| Crystal | Space group | Case | lab value | Functional | Remark | Result |
|---|---|---|---|---|---|---|
| Ca23GeSb8(BO3)8 | P3 | (0001) surface | - | DFT-r2SCAN | may be polar | E_surf 1.19 J m-2 |
| ordered Ta₂W₉As₀.₅P₀.₅ | P4mm | - | - | DFT-PBEsol | - | atomic volume 15.8 A^3/atom |
| Ni-Rh-Pt compound NiRh₂Pt₂ | I4/mmm | - | - | DFT-r2SCAN | - | calculated band-gap energy 0.00 eV |
| BiInF8 | P21/c | - | - | HSE06+D3 | - | atomic volume 14.8 A^3/atom |
| W₂HgSeS₃ | P2/m | - | - | DFT-r2SCAN | - | bulk modulus B0 39 GPa |
| Fe2Al3 | C2/m | - | - | r2SCAN, from the Fermi surface | - | ⟨ωp⟩ 2.72 eV |
| MnP-type PtGe | Pnma | - | - | DFT-r2SCAN | - | average energy of a set of vacancies 0.59 eV |
| (110)-oriented ordered Ta₁.₅Nb₀.₅Si surface | Fmm2 | - | - | DFT-r2SCAN | - | E_vac − EF 4.03 eV |
| LiGeTaWO₈ | P4̄2₁m | - | - | DFT-r2SCAN | - | shear modulus 79 GPa; Young's modulus (Y) 197 GPa |
| (110)-oriented orthorhombic MnGeN₂ surface | - | - | - | DFT-r2SCAN | - | valence band maximum below the vacuum level 4.30 eV |
| Mg-Cr-Pd-Pt compound MgCr₂Pd₅Pt₄ | P4/mmm | (001) surface | - | DFT-r2SCAN | on the MgPd side of (001), C next to Pd, O to Mg and Pd | r2SCAN CO₂(g) dissociative chemisorption barrier 0.17 eV; DFT-r2SCAN reaction barrier for CO₂ dissociation from the adsorbed molecular precursor 0.98 eV; energy of the CO₂ dissociation transition state with the r2SCAN functional 0.17 eV; adsorption energy ΔE_ads of CO₂ dissociated into neighboring fragments, calculated with r2SCAN -0.48 eV |
| KY2AgTe4 | Cmcm | - | - | r2SCAN+rVV10 | - | E_f -1.36 eV atom⁻¹ |
| cubic BiAgCs₂Br₆ | - | - | - | r2SCAN+rVV10 | - | atomic volume 35.5 A^3/atom |
| Ag2MgTe2 | P-3m1 | - | - | r2SCAN+rVV10 | - | E_f -0.42 eV atom⁻¹ |
| Mg-Zn-Al compound Mg₈Zn₉Al₃ | Im3̄ | - | - | DFT-r2SCAN | - | E_f -0.13 eV atom⁻¹ |
| BeWO4N4 | Cm | - | - | r2SCAN+rVV10 | - | density 4.21 g cm⁻³; atomization energy per atom 5.78 eV atom⁻¹ |
| Co₈Ca₃NaKGe₈ | I4mm | - | - | r2SCAN+rVV10 | - | shear modulus 37 GPa; Young's modulus (Y) 88 GPa |
| PbAu₂Ca₆Cs₂Sb₃ | P4mm | element: Cs | - | r2SCAN+rVV10, harmonic | - | one-dimensional root-mean-square displacement of cesium at 298 K from r2SCAN 0.164 angstrom |
| metamunirite (VNaO₃) | - | - | volume = 13.85 Å³/atom (diffraction) | DFT-r2SCAN | - | atomic volume 14.4 A^3/atom |
| ZrRh2SnSb2 | P-4m2 | - | - | r2SCAN+rVV10 | - | bulk modulus B0 133 GPa |
| GdHf7HO15 | P1 | - | - | DFT-HSE06 | - | calculated band-gap energy 5.73 eV |
| lithium indium oxide LiInO₂ | R3̄m | - | - | DD-r2SCANH with spin-orbit coupling | - | minimum direct energy gap less the fundamental gap with the dielectric-dependent hybrid DD-r²SCANH 0.14 eV |
| InAgSeS | I2₁2₁2₁ | - | - | HSEsol | - | calculated band-gap energy 1.15 eV |
| CsDyZnSe3 | Cmcm | Ca on Dy's site | - | the study of a defect (r2SCAN+rVV10, against HSE06's band edges, with one trapped carrier's self-interaction removed) | - | energy of formation of the defect with the Fermi energy at the gap centre, in the growth limit that favours it -0.32 eV |
| V-Pd compound VPd₂ | Immm | - | - | DFT-r2SCAN | - | average energy of a set of vacancies 1.79 eV |
| calcium cadmium oxide Ca₇CdO₈ | P4/mmm | - | - | G0W0 with the Bethe-Salpeter equation (from r2SCAN) | - | calculated optical energy gap from BSE on top of G0W0 3.85 eV; calculated Eb of the optical-gap exciton 0.31 eV |
| Th-Ru-Ga compound ThRu₂Ga₂ | Fddd | (111) surface | - | DFT-r2SCAN | - | E_surf 1.34 J m-2 |
| Hf-Au compound HfAu₂ | I4/mmm | - | - | DFT-r2SCAN | the magnetic order is undecided | net spin moment 0.06 μ_B/atom |
| In₁₇AuSb₆S₃₆ | Pm | - | - | HSEsol | - | calculated band-gap energy 1.69 eV |
| scandium iron silicide ScFe₄Si₂ | Pnnm | - | - | DFT-r2SCAN | - | E_f -0.39 eV atom⁻¹ |
| lead zinc telluride PbZn₃₁Te₃₂ | Pm | - | - | DFT-HSE06 | - | calculated band-gap energy 1.47 eV |
| barium titanium oxide Ba₃TiO₅ | P4/ncc | native oxygen interstitial (Oᵢ) | - | DFT-r2SCAN | - | O–host binding energy for a single guest atom 0.38 eV; V(host + one O atom) − V(host) 3.2 Å3; total magnetic moment of the cell with one extra O atom relative to the pristine cell 0.00 μB |